We ran LDA (VWN) on α-sodium cobalt oxide ((0001) plane strained biaxially by +1%, remaining dimensions unchanged) and found that its electron effective mass is 1.09 m_e.

We ran PET-OMAD-S (machine-learned potential) on fergusonite lanthanum orthoniobate [C2/c] (under 12 GPa) and found that its volume is 12.7 Å³/atom. Measurements on LaNbO4 (C2/c) at ambient pressure find a volume of 13.85 Å³/atom (diffraction).

When YScN2 [P3m1] is calculated with DFT (PBEsol), the lowest optical phonon at the zone centre (negative if imaginary) is 225.1 cm⁻¹, the mean electronic relative permittivity is 7.171 and the long-wavelength refractive index (mean over directions) is 2.678.

When CaPb3S4 [Pm-3m] is calculated with PET-OMAD-S (machine-learned potential), the bulk modulus is 54 GPa.

When VGeSi [P4/nmm] is calculated with PET-OMat-S (machine-learned potential), the elastic constant C44 is 149.4 GPa and the Poisson's ratio (Hill average) is 0.225.

When titanium(IV) carbide (TiC) [Fm-3m] (lattice fixed to that of ZrC) is calculated with DFT (PBEsol), the density of states within about 0.2 eV of the Fermi level is 0.183 states/eV per atom, the mean Fermi velocity is 5.207 10⁵ m/s, the shear modulus (Hill average) is 80.57 GPa, the Young's modulus (Hill average) is 179.1 GPa, the elastic constant C11 is 130.2 GPa and the elastic constant C12 is 50.15 GPa. Measurements on unstrained TiC (face centered cubic, Fm-3m) find a shear modulus of 186 GPa. Measurements on unstrained TiC (fcc, Fm-3m) find a Young's modulus of 470 GPa.

When 2H-metallic silver is calculated with WC (remark: doubtful), the mean Fermi velocity is 12.78 10⁵ m/s.

We ran PW91 on boron monoarsenide (BAs) [F-43m] (lattice fixed to that of BP) and found that its theoretical smallest direct gap is 3.534 eV. In experiments on unstrained BAs (zinc blende, F-43m), the smallest direct gap is 4.12 eV (300 K, spectroscopic ellipsometry).

We ran GW (G0W0@PBE) on 2H-SnS2 [P-3m1] (-1% biaxial strain in the (0001) plane) and found that its theoretical band gap is 2.07 eV. Measurements on unstrained SnS2 (2H polytype, hexagonal layered, P-3m1) find a band gap of 2.48 eV (single crystal, 0 K, FTIR optical absorption).

We ran DFT (PBEsol) on zinc monoxide (ZnO) [F-43m] and found that its lattice constant a is 4.559 Å, its density is 5.704 g/cm³, its mean distance to the nearest neighbour is 1.974 Å and its mean distance from O to its 4 nearest neighbours is 1.974 Å. When it is measured, a = 4.463 Å (zinc blende). When ZnO (hexagonal, P63mc) is measured, the density is 5606 kg/m³ (293 K).

When zinc germanium dinitride (ZnGeN2) [R-3m] (biaxially strained by +1.2% in the (0001) plane) is calculated with RPBE, the theoretical smallest direct gap is 0.839 eV. As measured, unstrained ZnGeN2 (Pna21) has a band gap of 3.4 eV (photoluminescence).

We ran DFT (PBEsol) on LuBr2 [Fm-3m] and found that its lowest optical phonon at the zone centre (negative if imaginary) is 110.5 cm⁻¹.